{"compound": "MgLa2Ni4Ge3", "space_group": "P-4m2", "method": "r2SCAN", "lattice constant a [Å]": 4.181, "lattice constant c [Å]": 9.969}
{"compound": "orthorhombic perovskite CaVO3", "system": "chlorine at the oxygen position (5-fold site), 8.33% Cl", "method": "r2SCAN", "lattice constant a [Å]": 5.571, "lattice constant b [Å]": 7.551, "lattice constant c [Å]": 5.478, "mean distance from the doped site to its 2 nearest neighbours [Å]": 2.350, "change in volume per atom [%]": 8.846}
{"compound": "L21 TiCo2Al", "system": "tantalum at the cobalt position, 1 in 16", "method": "r2SCAN", "remark": "doubtful", "lattice constant a [Å]": 5.860, "mean distance from the doped site to its 8 nearest neighbours [Å]": 2.638, "change in volume per atom [%]": 3.151}
{"compound": "In4Ga2PAs5", "space_group": "C2", "method": "r2SCAN", "lattice constant a [Å]": 5.910, "lattice constant b [Å]": 17.87, "lattice constant c [Å]": 5.913}
{"compound": "zirconium iron nitride Zr3FeN", "space_group": "Cmcm", "system": "aluminum at the iron position, 1 in 6", "method": "PBEsol", "lattice constant a [Å]": 3.259, "lattice constant b [Å]": 11.17, "lattice constant c [Å]": 8.692, "mean distance from the doped site to its 6 nearest neighbours [Å]": 2.755, "change in volume per atom [%]": 1.511}
{"compound": "lanthanum iron oxide", "space_group": "Pnma", "system": "nitrogen at the oxygen position (5-fold site), 1 in 24", "method": "PBEsol", "lattice constant a [Å]": 5.376, "lattice constant b [Å]": 7.595, "lattice constant c [Å]": 5.436, "mean distance from the doped site to its 2 nearest neighbours [Å]": 1.832, "change in volume per atom [%]": -0.186}
{"compound": "barium phosphide Ba5P4", "space_group": "Cmce", "system": "potassium at the barium position (14-fold site), 1 in 20", "method": "r2SCAN", "lattice constant a [Å]": 16.62, "lattice constant b [Å]": 8.368, "lattice constant c [Å]": 8.450, "mean distance from the doped site to its 14 nearest neighbours [Å]": 3.737, "change in volume per atom [%]": -0.742}
{"compound": "Zr4C3O", "space_group": "Cmmm", "system": "phosphorus at the oxygen position, 1 in 4", "method": "r2SCAN", "lattice constant a [Å]": 6.719, "lattice constant b [Å]": 9.452, "lattice constant c [Å]": 3.333, "mean distance from the doped site to its 6 nearest neighbours [Å]": 2.479, "change in volume per atom [%]": 3.099}
{"compound": "ordered In0.5Al1.5BP3", "space_group": "P1", "system": "germanium at the indium position, 1 in 4", "method": "r2SCAN", "lattice constant a [Å]": 3.676, "lattice constant b [Å]": 6.137, "lattice constant c [Å]": 9.702, "mean distance from the doped site to its 4 nearest neighbours [Å]": 2.341, "change in volume per atom [%]": -1.067}
{"compound": "titanium niobium gallium carbide TiNbGaC", "space_group": "P-6m2", "system": "hafnium at the niobium position, 1 in 8", "method": "r2SCAN", "lattice constant a [Å]": 3.098, "lattice constant c [Å]": 13.54, "mean distance from the doped site to its 3 nearest neighbours [Å]": 2.245, "change in volume per atom [%]": 0.816}
{"compound": "barium bismuth phosphide Ba5Bi2P", "space_group": "P-1", "method": "r2SCAN", "lattice constant a [Å]": 8.128, "lattice constant b [Å]": 9.285, "lattice constant c [Å]": 10.35}
{"compound": "cesium vanadium bromide Cs2VBr6", "space_group": "Fm-3m", "system": "lead at the vanadium position, 1 in 4", "method": "r2SCAN", "lattice constant a [Å]": 10.83, "mean distance from the doped site to its 6 nearest neighbours [Å]": 2.723, "change in volume per atom [%]": 2.483}
{"compound": "aluminum orthoniobate", "space_group": "P2/c", "system": "magnesium at the aluminum position, 1 in 8", "method": "r2SCAN", "lattice constant a [Å]": 4.552, "lattice constant b [Å]": 5.489, "lattice constant c [Å]": 4.892, "mean distance from the doped site to its 6 nearest neighbours [Å]": 2.042, "change in volume per atom [%]": 1.505}
{"compound": "TaW3S2Se6", "space_group": "Pm", "system": "arsenic at the selenium position (site 5 of 6), 1 in 12", "method": "r2SCAN+D3(BJ)", "lattice constant a [Å]": 5.734, "lattice constant b [Å]": 3.311, "lattice constant c [Å]": 12.69, "mean distance from the doped site to its 3 nearest neighbours [Å]": 2.546, "change in volume per atom [%]": -0.418}
{"compound": "Sc2ZrAl6", "space_group": "P6/mmm", "system": "Ti substituting for Zr, 1 in 6", "method": "r2SCAN", "lattice constant a [Å]": 7.687, "lattice constant c [Å]": 3.163, "mean distance from the doped site to its 14 nearest neighbours [Å]": 2.990, "change in volume per atom [%]": -0.651}
{"compound": "wolframite-type magnesium wolframate", "system": "yttrium at the magnesium position, 1 in 4", "method": "HSE06", "lattice constant a [Å]": 4.800, "lattice constant b [Å]": 5.722, "lattice constant c [Å]": 5.007, "mean distance from the doped site to its 6 nearest neighbours [Å]": 2.239, "change in volume per atom [%]": 4.751}
{"compound": "ordered Cd0.5Zn0.5Se0.75Te0.25", "space_group": "Pm", "method": "r2SCAN", "lattice constant a [Å]": 6.984, "lattice constant b [Å]": 4.242, "lattice constant c [Å]": 7.338, "β of the conventional cell [°]": 90.01}
{"compound": "MgFeIr2 intermetallic", "space_group": "P4/mmm", "method": "PBEsol", "lattice constant a [Å]": 2.743, "lattice constant c [Å]": 7.333}
{"compound": "strontium aluminum silicide Sr3Al2Si2", "space_group": "Immm", "method": "r2SCAN", "lattice constant a [Å]": 4.205, "lattice constant b [Å]": 4.855, "lattice constant c [Å]": 19.18, "density [g/cm³]": 3.164, "mean distance to the nearest neighbour [Å]": 2.880, "shortest distance between two atoms [Å]": 2.517, "measured": "a = 4.07, b = 4.825, c = 18.991 Å (diffraction, on the paper's own axes)"}
{"compound": "pyrochlore-type lanthanum zirconium oxide", "method": "HSE06", "lattice constant a [Å]": 10.78, "measured": "a = 10.819 Å (powder XRD)"}
{"compound": "palladium copper telluride PdCuTe4", "space_group": "P2/m", "method": "r2SCAN", "lattice constant a [Å]": 5.282, "lattice constant b [Å]": 4.006, "lattice constant c [Å]": 7.133}
{"compound": "dibismuth tetroxide", "space_group": "P-1", "system": "ruthenium at the bismuth position (6-fold site), 1 in 12", "method": "r2SCAN", "lattice constant a [Å]": 5.104, "lattice constant b [Å]": 5.578, "lattice constant c [Å]": 6.699, "mean distance from the doped site to its 6 nearest neighbours [Å]": 1.960, "change in volume per atom [%]": -2.111}
{"compound": "ordered Ga0.75Al0.25BN2", "space_group": "P3m1", "system": "mercury at the boron position (site 1 of 4), 6.25% Hg", "method": "r2SCAN", "lattice constant a [Å]": 2.916, "lattice constant c [Å]": 19.15, "mean distance from the doped site to its 4 nearest neighbours [Å]": 2.086, "change in volume per atom [%]": 3.754}
{"compound": "NaH4AsO5", "space_group": "P2_1/m", "system": "nitrogen at the oxygen position (next to 1 As and 3 H), 10% N", "method": "PBEsol", "lattice constant a [Å]": 5.514, "lattice constant b [Å]": 7.182, "lattice constant c [Å]": 5.804, "change in volume per atom [%]": 0.764}
{"compound": "Cu2CdSiS4", "space_group": "Pmn21", "system": "Pd substituting for Cd, 1 in 4", "method": "r2SCAN", "lattice constant a [Å]": 7.592, "lattice constant b [Å]": 6.352, "lattice constant c [Å]": 6.244, "mean distance from the doped site to its 4 nearest neighbours [Å]": 2.449, "change in volume per atom [%]": -1.557}
{"compound": "manganese aluminium boride", "space_group": "P4/mbm", "system": "titanium at the manganese position, 1 in 12", "method": "PBEsol", "lattice constant a [Å]": 5.565, "lattice constant c [Å]": 2.841, "mean distance from the doped site to its 6 nearest neighbours [Å]": 2.220, "change in volume per atom [%]": 2.027}
{"compound": "Hf2NbSb", "space_group": "P4/mmm", "method": "r2SCAN", "lattice constant a [Å]": 3.636, "lattice constant c [Å]": 6.238}
{"compound": "TiCr2", "space_group": "Fd-3m", "system": "Mn substituting for Cr, 1 in 16", "method": "r2SCAN", "lattice constant a [Å]": 6.814, "mean distance from the doped site to its 6 nearest neighbours [Å]": 2.400, "change in volume per atom [%]": -0.406}
{"compound": "MoRh6Sn intermetallic", "space_group": "P4/mmm", "system": "germanium at the tin position, 1 in 4", "method": "r2SCAN", "lattice constant a [Å]": 3.855, "lattice constant c [Å]": 7.755, "mean distance from the doped site to its 12 nearest neighbours [Å]": 2.735, "change in volume per atom [%]": -1.014}
{"compound": "rhombohedral potassium metaniobate", "method": "r2SCAN", "lattice constant a [Å]": 5.680, "lattice constant c [Å]": 6.985}
{"compound": "zirconium titanium tin sulfide ZrTi2SnS8", "space_group": "P2/m", "system": "gallium at the tin position, 1 in 4", "method": "r2SCAN+D3(BJ)", "lattice constant a [Å]": 6.135, "lattice constant b [Å]": 3.534, "lattice constant c [Å]": 11.44, "mean distance from the doped site to its 6 nearest neighbours [Å]": 2.472, "change in volume per atom [%]": -2.112}
{"compound": "hafnium nickel phosphide Hf2Ni12P7", "space_group": "P-6", "system": "tantalum at the hafnium position (15-fold site), 1 in 4", "method": "r2SCAN", "lattice constant a [Å]": 8.936, "lattice constant c [Å]": 3.524, "mean distance from the doped site to its 15 nearest neighbours [Å]": 2.839, "change in volume per atom [%]": -0.562}